Calculated properties

W-Cu-Ru compound WCuRu<sub>3</sub> [Cm] by DFT-PBEsol -> density of states within about 0.2 eV of the Fermi energy 0.790 states/eV per atom
Ba<sub>3</sub>Cd<sub>2</sub>P<sub>4</sub> (barium cadmium phosphide) [C2/m] by DFT-HSE06 -> density of states within about 0.2 eV of the Fermi energy 0.216 states/eV per atom
Ge1 Pt1 Ru1 Si1 [Pm] by SCAN -> density of states within about 0.2 eV of the Fermi energy 0.102 states/eV per atom
SrNi2Ga2 [Fddd] by optB88-vdW -> density of states within about 0.2 eV of the Fermi energy 0.567 states/eV per atom
Sc-Pd-Ag compound Sc<sub>4</sub>PdAg<sub>3</sub> [P4/mmm] by WC -> density of states within about 0.2 eV of the Fermi energy 0.845 states/eV per atom
Ti5Rh4Al [P4/mmm], on the lattice of Ti5Mo4Al by DFT-HSE06 -> density of states within about 0.2 eV of the Fermi energy 0.872 states/eV per atom
Au-Cu compound Au<sub>2</sub>Cu<sub>3</sub> [R-3m] by DFT-PBEsol -> density of states within about 0.2 eV of the Fermi energy 0.302 states/eV per atom
Sc2MnCuC [P4/mmm] by SOGGA (remark: not the ground state) -> density of states within about 0.2 eV of the Fermi energy 0.923 states/eV per atom, spin polarization around the Fermi energy -49.53 %, maximum spin magnetic moment on a single atom 1.557 μ_B, magneto-crystalline anisotropy energy (MAE) per volume (positive values favour an easy axis) -0.687 MJ/m³, orbital magnetic moment μ<sub>L</sub> of the most magnetic species 0.023 μ_B
Ti-Nb-Co-Al compound Ti<sub>3</sub>NbCoAl<sub>5</sub> [P4mm], -3% uniaxial strain along [001], other dimensions held by DFT-r2SCAN -> density of states within about 0.2 eV of the Fermi energy 0.710 states/eV per atom
Ag4In3Sn2Sb [P3m1] by MS0 -> density of states within about 0.2 eV of the Fermi energy 0.371 states/eV per atom
MgCd3S3Se [Pmmm], +1.5% biaxial strain in the (100) plane by BEEF-vdW -> density of states within about 0.2 eV of the Fermi energy 0.058 states/eV per atom, E(ε) − E(0) 3.142 meV/atom, half-trace of the in-plane stress tensor (compression negative) 1.765 GPa
MnFe2PdCo2 [P4mm] by HSEsol -> density of states within about 0.2 eV of the Fermi energy 0.290 states/eV per atom, spin polarization around the Fermi energy -27.31 %, maximum spin magnetic moment on a single atom 3.990 μ_B
S3 Se2 Sn3 Te1 [P3m1], -0.8% biaxial strain in the (0001) plane by r2SCAN+D3(BJ) (remark: doubtful: the average over energy may be far from the value at the Fermi level itself, and can even change the other way) -> density of states within about 0.2 eV of the Fermi energy 0.136 states/eV per atom
Ta-W-Mo compound Ta<sub>3</sub>W<sub>2</sub>Mo<sub>3</sub> [Pmmm], +1% biaxial strain in the (001) plane by rev-vdW-DF2 -> density of states within about 0.2 eV of the Fermi energy 0.515 states/eV per atom, E(ε) − E(0) 4.622 meV/atom, half-trace of the in-plane stress tensor (compression negative) 4.694 GPa
Co-Ir-Al compound Co<sub>2</sub>Ir<sub>3</sub>Al<sub>4</sub> [Pmmm], on the lattice of Co2Cu3Al4 by DFT-r2SCAN -> density of states within about 0.2 eV of the Fermi energy 0.478 states/eV per atom, spin polarization around the Fermi energy -49.43 %, maximum spin magnetic moment on a single atom 1.908 μ_B
Cu-Ag-Sn compound Cu<sub>4</sub>Ag<sub>3</sub>Sn<sub>3</sub> [P3m1], -4.5% biaxial strain in the (0001) plane by revTPSS -> density of states within about 0.2 eV of the Fermi energy 0.372 states/eV per atom
AuPb<sub>4</sub>P<sub>2</sub> (gold lead phosphide) [C2/m] by DFT-PBEsol -> density of states within about 0.2 eV of the Fermi energy 0.364 states/eV per atom
Zr<sub>2</sub>SC MAX phase by DFT (LDA) -> density of states within about 0.2 eV of the Fermi energy 0.198 states/eV per atom
Y-Co-Ni compound YCo<sub>3</sub>Ni<sub>2</sub> [P6/mmm], spins parallel by SOGGA -> density of states within about 0.2 eV of the Fermi energy 1.248 states/eV per atom, spin polarization around the Fermi energy -64.65 %, maximum spin magnetic moment on a single atom 1.439 μ_B
CdGa<sub>2</sub>HfO<sub>6</sub> (cadmium gallium hafnium oxide) [P-6m2] by mBEEF (remark: doubtful: the cell isn't fully relaxed) -> density of states within about 0.2 eV of the Fermi energy 0.093 states/eV per atom
ScCuAl4Ge2 [R-3m] by r2SCAN+SOC -> density of states within about 0.2 eV of the Fermi energy 0.177 states/eV per atom
SrY<sub>4</sub>Se<sub>5</sub> (strontium yttrium selenide) [R-3m], +0.75% shear strain between [0001] and [1-100] by DFT-r2SCAN -> density of states within about 0.2 eV of the Fermi energy 0.378 states/eV per atom, E(ε) − E(0) 0.263 meV/atom, shear component of the stress tensor 0.447 GPa
Mo2IrAg2Pt3 [Pmm2], -2% uniaxial strain along [001] by DFT-HSE06 -> density of states within about 0.2 eV of the Fermi energy 0.673 states/eV per atom, E(ε) − E(0) 4.933 meV/atom, longitudinal stress in uniaxial tension (+) or compression (−) -5.130 GPa
RhAs [Pnma], -1.6% uniaxial strain along [001] by DFT-r2SCAN -> density of states within about 0.2 eV of the Fermi energy 0.433 states/eV per atom, E(ε) − E(0) 1.993 meV/atom, longitudinal stress in uniaxial tension (+) or compression (−) -2.497 GPa
V2IrRh [Cmmm], +1.8% shear strain between [100] and [001] by DFT-HSE06 -> density of states within about 0.2 eV of the Fermi energy 0.226 states/eV per atom
Mn-Hg-Ga compound Mn<sub>2</sub>HgGa [P4/mmm], on the lattice of Mn2ZnGa by DFT-r2SCAN -> density of states within about 0.2 eV of the Fermi energy 0.499 states/eV per atom, ⟨v<sub>F</sub>⟩ 4.488 10⁵ m/s, spin polarization around the Fermi energy -30.30 %, maximum spin magnetic moment on a single atom 3.079 μ_B
Cd4 S2 Sn1 Te3 [I4mm], on the lattice of SnGe4S2Te3 by DFT-r2SCAN -> density of states within about 0.2 eV of the Fermi energy 0.186 states/eV per atom
CsCl-type iron monoaluminide, -1% uniaxial strain along [110] by DFT-HSE06 (remark: doubtful: the cells may be in different spin or electronic states, so their differences needn't come from the stated change) -> density of states within about 0.2 eV of the Fermi energy 0.163 states/eV per atom, spin polarization around the Fermi energy -16.12 %, maximum spin magnetic moment on a single atom 1.039 μ_B [experimental value: unstrained FeAl (Pm-3m): ordered moment = 0 μB (for Fe)]
Pd-Cu-Zn compound PdCuZn<sub>4</sub> [C2/m] by DFT-HSE06 -> density of states within about 0.2 eV of the Fermi energy 0.223 states/eV per atom
Co<sub>2</sub>NiSi<sub>2</sub> (cobalt nickel silicide) [R3m] by DFT (LDA) -> density of states within about 0.2 eV of the Fermi energy 0.471 states/eV per atom
MnAgIn2Te4 [I-42m], +1.5% biaxial strain in the (001) plane by DFT-r2SCAN -> density of states within about 0.2 eV of the Fermi energy 0.342 states/eV per atom, spin polarization around the Fermi energy -65.71 %, maximum spin magnetic moment on a single atom 4.141 μ_B
IrNiPd4 [Amm2], biaxially strained by -0.75% in the (001) plane by DFT-PBEsol -> density of states within about 0.2 eV of the Fermi energy 1.879 states/eV per atom, spin polarization around the Fermi energy -35.02 %, maximum spin magnetic moment on a single atom 0.879 μ_B, E(ε) − E(0) 1.786 meV/atom, half-trace of the in-plane stress tensor (compression negative) -2.645 GPa